Computed values

formula  space group  case  theory  result  measured
orthorhombic ordered Sc$_{0.5}$In$_{0.25}$Al$_{0.25}$N  Pmmm  -0.75% (001) biaxial strain  DFT (PBE)  unit-cell parameter a 3.106 Å; b 4.478 Å; c-axis length 6.358 Å; density 5.403 g/cm³; average nearest-neighbour interatomic distance 2.162 Å; shortest N nearest-neighbour distance 2.088 Å  -
trigonal ordered AlSe$_{0.75}$S$_{0.25}$  P3m1  +1.5% (0001) biaxial strain  PBE+D3(BJ)  unit-cell parameter a 3.739 Å; c-axis length 15.98 Å; density 3.234 g/cm³; average nearest-neighbour interatomic distance 2.433 Å; shortest Al nearest-neighbour distance 2.369 Å; maximum first-shell bond length around aluminum 2.564 Å  -
tetragonal ordered BaZr$_{0.5}$Ti$_{0.5}$O$_3$  P4/mmm  +1% (001) biaxial strain  DFT (PBE)  unit-cell parameter a 5.881 Å; c-axis length 4.129 Å; density 5.928 g/cm³; average nearest-neighbour interatomic distance 2.213 Å; shortest Ba nearest-neighbour distance 2.931 Å; maximum first-shell bond length around barium 2.940 Å  -
trigonal Cr$_3$Hf$_3$C$_4$  P$\bar{3}$m1  P = 5 GPa  DFT (PBEsol)  unit-cell parameter a 3.104 Å; c-axis length 14.40 Å; density 10.22 g/cm³; average nearest-neighbour interatomic distance 2.084 Å; d$_{avg}$ (Hf site to first-shell neighbours) 2.215 Å  -
monoclinic K$_5$SnAs$_3$  P2$_1$/c  +0.5% (001) biaxial strain  DFT (PBEsol)  unit-cell parameter a 9.253 Å; b 8.298 Å; c-axis length 17.70 Å; density 3.086 g/cm³; average nearest-neighbour interatomic distance 3.023 Å; shortest As nearest-neighbour distance 2.635 Å  K5SnAs3 (P21/c): a = 9.219 Å (single crystal, 293 K, single-crystal X-ray diffraction, on the paper's own axes)
A-site-ordered BaLaMn$_2$O$_6$  -  FM ordering  DFT (PBE)  unit-cell parameter a 3.942 Å; c-axis length 7.868 Å; density 6.548 g/cm³; average nearest-neighbour interatomic distance 2.120 Å  -
orthorhombic ordered Cd$_{0.5}$Mg$_{0.5}$S$_{0.75}$Te$_{0.25}$  Pmmm  P = 8 GPa  r2SCAN meta-GGA  unit-cell parameter a 3.788 Å; b 5.396 Å; c-axis length 7.613 Å; density 5.305 g/cm³; average nearest-neighbour interatomic distance 2.626 Å; shortest Cd nearest-neighbour distance 2.566 Å  -
trigonal ordered Ga$_{0.5}$Al$_{0.5}$As$_{0.5}$Sb$_{0.5}$  P3m1  uniaxial [1$\bar{1}$00] strain of -1%  DFT (PBE)  unit-cell parameter a 4.201 Å; c-axis length 20.76 Å; density 4.575 g/cm³; average nearest-neighbour interatomic distance 2.552 Å; shortest Al nearest-neighbour distance 2.491 Å; maximum first-shell bond length around aluminum 2.690 Å  -